DFT results

Hf3Rh6Zn2Ga in Immm, #71 by OFR2 (remark: doubtful: it includes the strain energy of another functional's geometry) -> enthalpy of formation -0.86 eV atom⁻¹
Co2PdPt5 in I4/mmm, #139 by DFT (r2SCAN) -> atomic volume 14.4 Å³ per atom
dizirconium silicide in I4/mcm, #140, under biaxial strain of -1.6% in the (001) plane by mBEEF -> computed band-gap energy 0.00 eV; vs experiment: unstrained Zr2Si (tetragonal, I4/mcm): band gap = 0 eV (metallic, no gap)
tantalum metal in Im-3m, #229 by DFT (r2SCAN) -> atomic volume 18.0 Å³ per atom; vs experiment: volume = 18.06 Å³/atom (diffraction)